Calculated properties

With PBE, we obtain for KInBr₂ (P3̄m1, no. 164) a V/N of 37.8 Å^3/atom.
With MACE-MPA-0 (machine-learned potential), we obtain for pyrite platinum diphosphide a V/N of 15.9 Å^3/atom. Experiment gives it a volume of 15.40 Å³/atom (diffraction).
Calculations on ScBN₂ (P6̄m2, no. 187) with optB88-vdW yield a V/N of 11.1 Å^3/atom.
Calculations on rock-salt titanium mononitride (+2% biaxial strain in the (110) plane) with r2SCAN yield a V/N of 9.8 Å^3/atom. As measured, unstrained TiN (Fm-3m) has a volume of 9.49 Å³/atom (diffraction).
Calculations on Ge₂V₂Te₅ (P3̄m1, no. 164) (-1.5% biaxial strain in the (0001) plane) with rVV10 yield a V/N of 26.7 Å^3/atom.
Calculations on Sr₂TiNbO₆ (Fm3̄m, no. 225) (+0.5% uniaxial strain along [110]) with PBEsol yield a V/N of 12.4 Å^3/atom.
Calculations on CsCl-type MgLa with AM05 yield a V/N of 30.2 Å^3/atom. Measurements on MgLa (Pm-3m) find a volume of 31.05 Å³/atom (diffraction).
Calculations on Mg₂Cd₄S₃Se₃ (P3m1, no. 156) (at 8 GPa) with PBEsol yield a V/N of 22.9 Å^3/atom.
With PET-OMat-S (machine-learned potential), we obtain for Fe4Ni (Fmmm) (-2% biaxial strain in the (001) plane) a V/N of 11.1 Å^3/atom.
Calculations on AuO₂ (gold dioxide) (Fmmm, no. 69) with rev-vdW-DF2 yield a V/N of 16.5 Å^3/atom.
Calculations on Ag₂ZnSnS₄ (silver zinc tin sulfide) (I4̄2m, no. 121) with PBEsol yield a V/N of 22.2 Å^3/atom.
With PBE, we obtain for Hf₂ZrSiO₈ (P4̄m2, no. 115) (at 1.5 GPa) a V/N of 10.8 Å^3/atom.
With PBEsol, we obtain for Hf2Ti3N5 (I4/mmm) (+1.5% uniaxial strain along [100]) a V/N of 10.3 Å^3/atom.
Calculations on Mg2NiH4 (Cmmm) with r2SCAN yield a V/N of 9.1 Å^3/atom. When Mg2NiH4 (C2/m) is measured, the volume is 9.81 Å³/atom (diffraction).
Calculations on ZrSi₂O₆ (C222, no. 21) with PBEsol yield a V/N of 17.2 Å^3/atom.
With MACE-MPA-0 (machine-learned potential), we obtain for zinc-blende Si₀.₅Ge₀.₅ a V/N of 21.7 Å^3/atom.